Computed values

GFN1-xTB (tight binding) run on WMoSe4, sheet finished: lowest optical phonon at the zone centre (negative if imaginary) = 88.44 cm⁻¹
r2SCAN meta-GGA run on wurtzite indium monophosphide finished: volume = 26 Å³/atom; vs experiment: InP (F-43m): volume = 25.27 Å³/atom (diffraction)
DFT-LDA run on YSc3InN5 in Cm, +3.6% uniaxial strain along [010] finished: longest distance from In to its first shell of neighbours = 2.397 Å, mean transverse strain = -0.753 %
DFT (PBEsol) run on wurtzite AlN in P63mc, on the lattice of GaN finished: static permittivity = 10; vs experiment: unstrained AlN (wurtzite, P63mc): static permittivity = 8.5 (approximate)
DFT (PBEsol) run on YScGaN3 in Cm, -3% biaxial strain in the (001) plane, other dimensions held finished: mean distance to the nearest neighbour = 2.125 Å, shortest distance from Ga to its first shell of neighbours = 2.011 Å, longest distance from Ga to its first shell of neighbours = 2.313 Å
mBJ run on Lu2HfSiO7 in Cm finished: mean electron mass = 0.53 m_e
MACE-MPA-0 (machine-learned potential) run on InGa2AlSb4 in R3m, -2% uniaxial strain along [11-20] finished: energy relative to the unstrained cell = 2.492 meV/atom, uniaxial stress, positive in tension = -1.276 GPa
DFT (PBEsol) run on La2CoO4 in I4/mmm, -1.2% biaxial strain in the (001) plane finished: lattice constant a = 3.721 Å, lattice constant c = 12.81 Å, density = 7.507 g/cm³, mean distance to the nearest neighbour = 2.125 Å, shortest distance from O to its first shell of neighbours = 1.860 Å, longest distance from O to its first shell of neighbours = 2.369 Å